Computed values

- TiWCo5RuAl4 (Pmmm, No. 47): PET-OMat-S (machine-learned potential) formation energy per atom -0.43 eV/atom
- TiMoS2Se2 (Pm, No. 6), neutral S vacancy (V_S) (site 2 of 4), 24-atom host supercell: rVV10 density of states N(E) averaged over approximately E_F ± 0.4 eV 0.424 states/eV per atom
- hexagonal YGaO3 (P63cm, No. 185), Fe-for-Ga substitution (Fe_Ga), 1 of 6 replaced: evGW0@r²SCAN computed highest occupied to lowest unoccupied eigenvalue gap 4.124 eV
- 3R-silver aluminum oxide, As-for-Al substitution (As_Al), 1 of 16 replaced: DFT (LDA) computed largest spacing between adjacent energy levels near the Fermi level 1.056 eV, computed highest occupied to lowest unoccupied eigenvalue gap 1.056 eV; vs experimental value: undoped AgAlO2 (3-layer polytype, R-3m): band gap = 3.2 eV (powder, diffuse reflectance)
- Ti4Mo (I4/m, No. 87), (100) face, d_slab = 10.7 Å: r²SCAN+D3(BJ)-ATM workfunction 3.75 eV
- orthorhombic perovskite sodium iron trifluoride: HISS computed energy band gap 4.77 eV
- InGa3AlP5 (Cm, No. 8), (010) face, d_slab = 7.8 Å: DFT (r2SCAN) IP 5.67 eV
- MgSc2Au4In, (11-20) thin film, film thickness ~12 Å, {110}-oriented with respect to the parent cubic axes, Al in place of the outermost In: HSEsol density of states N(E) averaged over approximately E_F ± 0.2 eV 0.402 states/eV per atom
- ScV3Ru4 (P4/mmm, No. 123): DFT (PBEsol) density of states N(E) averaged over approximately E_F ± 0.4 eV 1.216 states/eV per atom
- In2SSeTe (Cm, No. 8): rVV10 density of states N(E) averaged over approximately E_F ± 0.2 eV 0.298 states/eV per atom
- Pb7Se5Te2 (C2/m, No. 12), In-for-Pb substitution (In_Pb) (site 1 of 4), 1 of 21 replaced: PET-MAD-S 1.6 (machine-learned potential) substitution energy 0.32 eV
- Ga5P4As (I-4m2): DFT (PBEsol) B_0 81 GPa